{"formula": "KEuGeS4", "sg": "P21", "xc": "optB88-vdW", "cell volume per atom [A^3/atom]": 25.8, "lab value": "volume = 25.33 Å³/atom (167 K, diffraction)"}
{"formula": "half-Heusler BiPtLu", "xc": "OFR2", "cell volume per atom [A^3/atom]": 23.8}
{"formula": "K4Si23", "sg": "Pm-3n", "xc": "HSE06", "cell volume per atom [A^3/atom]": 20.1, "lab value": "volume = 20.24 Å³/atom (diffraction)"}
{"formula": "Ca3Cr2Si3O12", "sg": "Ia-3d", "xc": "LAK", "cell volume per atom [A^3/atom]": 11.0, "lab value": "volume = 10.79 Å³/atom (diffraction)"}